Calculated properties

Formula	Space group	Theory	Cell volume per atom [Å^3/atom]	expt.
Sr$_{4}$Pt$_{4}$GeP$_{3}$	P2$_{1}$, no. 4	r2SCAN meta-GGA	22.4	-
Ag$_{2}$Ti$_{2}$P$_{2}$S$_{11}$	Pnma, no. 62	r2SCAN+rVV10	20.6	volume 20.68 Å³/atom (293 K, diffraction)